{"formula": "LiAu", "sg": "R-3m", "xc": "SCAN", "remark": "doubtful: it includes the strain energy of another functional's geometry", "E_form [eV/atom]": -0.46}
{"formula": "tetragonal Cu3Fe3Sb2", "sg": "P-4m2", "xc": "MACE-MPA-0 (machine-learned potential)", "E_form [eV/atom]": 0.17}
{"formula": "tetragonal Sc2O2Te", "sg": "I4/mmm", "xc": "DFT (PBEsol)", "E_form [eV/atom]": -2.84}
{"formula": "cubic Na3GaF6 (sodium hexafluorogallate)", "sg": "Fm-3m", "xc": "SevenNet-0 (machine-learned potential)", "E_form [eV/atom]": -2.68}
{"formula": "rhombohedral CoTi", "sg": "R-3m", "observed": "CoTi (Pm-3m): formation enthalpy -82.6 kJ/mol (298 K, direct synthesis calorimetry)", "xc": "rSCAN", "remark": "doubtful: it includes the strain energy of another functional's geometry", "E_form [eV/atom]": 0.02}
{"formula": "defect chalcopyrite mercury gallium selenide", "xc": "PBE+D3(BJ)", "E_form [eV/atom]": -0.50}
{"formula": "trigonal ZrSiCSn", "sg": "P3m1", "xc": "PET-MAD-S 1.6 (machine-learned potential)", "E_form [eV/atom]": 0.30}
{"formula": "orthorhombic ScYBN3", "sg": "Imm2", "xc": "DFT (PBEsol)", "E_form [eV/atom]": -0.95}
{"formula": "tetragonal MnPt2Fe3", "sg": "P4/mmm", "xc": "DFT (PBEsol)", "E_form [eV/atom]": -0.01}
{"formula": "monoclinic In2SbAs", "sg": "Cm", "case": "ordered variant in Cm", "xc": "PET-OMat-S (machine-learned potential)", "E_form [eV/atom]": -0.16}
{"formula": "tetragonal SnAs2S2Te2", "sg": "I-4m2", "xc": "DFT (PBE)", "E_form [eV/atom]": 0.13}
{"formula": "orthorhombic WTiO5", "sg": "Amm2", "xc": "r2SCAN meta-GGA", "remark": "doubtful: it includes the strain energy of another functional's geometry", "E_form [eV/atom]": -2.61}
{"formula": "tetragonal HfZrBa2O6", "sg": "P4/mmm", "xc": "r2SCAN meta-GGA", "remark": "doubtful: it includes the strain energy of another functional's geometry", "E_form [eV/atom]": -3.70}
{"formula": "orthorhombic HfAl2SrO6", "sg": "Imm2", "xc": "WC", "remark": "doubtful: it includes the strain energy of another functional's geometry", "E_form [eV/atom]": -3.15}
{"formula": "cubic Mn3VN", "sg": "Pm-3m", "xc": "DFT (PBE)", "E_form [eV/atom]": -0.28}
{"formula": "orthorhombic Al3B5N8", "sg": "Pmm2", "xc": "MACE-MPA-0 (machine-learned potential)", "remark": "doubtful: it includes the strain energy of another functional's geometry", "E_form [eV/atom]": -0.92}
{"formula": "HfTi2NbN4", "sg": "P2/m", "xc": "DFT (PBEsol)", "remark": "doubtful: it includes the strain energy of another functional's geometry", "E_form [eV/atom]": -1.75}
{"formula": "tetragonal BiO2 (bismuth dioxide)", "sg": "P42/mnm", "xc": "MACE-MPA-0 (machine-learned potential)", "E_form [eV/atom]": -1.16}
{"formula": "AlBNP", "sg": "Cm", "xc": "rev-vdW-DF2", "E_form [eV/atom]": -0.44}
{"formula": "orthorhombic SnPbZrBa3O9", "sg": "Amm2", "xc": "DFT (PBE)", "E_form [eV/atom]": -2.38}
{"formula": "tetragonal Ca2Rb2AsSb", "sg": "P4mm", "xc": "DFT-LDA", "E_form [eV/atom]": -0.87}
{"formula": "triclinic BiSbAs2O10", "sg": "P-1", "xc": "LAK", "remark": "doubtful: it includes the strain energy of another functional's geometry", "E_form [eV/atom]": -1.28}
{"formula": "monoclinic MgPtHf4", "sg": "C2/m", "xc": "DFT (PBE)", "E_form [eV/atom]": -0.32}
{"formula": "cubic NiCu3Na4F12", "sg": "Im-3m", "xc": "PBE+U", "E_form [eV/atom]": -2.33}
{"formula": "Ta2V3C5", "sg": "P-6m2", "xc": "SevenNet-l3i5 (machine-learned potential)", "E_form [eV/atom]": -0.22}
{"formula": "orthorhombic WTiSi4", "sg": "Amm2", "xc": "SevenNet-0 (machine-learned potential)", "E_form [eV/atom]": -0.43}
{"formula": "cubic NaSb", "sg": "F-43m", "observed": "NaSb (monoclinic, P21/c): formation enthalpy -15.8 kcal/mol, or -0.343 eV/atom (298 K)", "xc": "DFT (PBEsol)", "E_form [eV/atom]": 0.70}
{"formula": "Ir8GeSi7", "sg": "Cm", "xc": "WC", "remark": "doubtful: it includes the strain energy of another functional's geometry", "E_form [eV/atom]": -0.67}
{"formula": "Li2MgGeO4", "sg": "C2/m", "xc": "SevenNet-l3i5 (machine-learned potential)", "E_form [eV/atom]": -2.11}
{"formula": "ScAlO3", "sg": "R32", "xc": "DFT (PBE)", "E_form [eV/atom]": -3.18}
{"formula": "monoclinic PtHfS4", "sg": "P2/m", "xc": "rev-vdW-DF2", "remark": "doubtful: it includes the strain energy of another functional's geometry", "E_form [eV/atom]": -1.09}
{"formula": "tetragonal Co6MoW", "sg": "P4/mmm", "xc": "DFT (PBEsol)", "remark": "doubtful: it includes the strain energy of another functional's geometry", "E_form [eV/atom]": -0.05}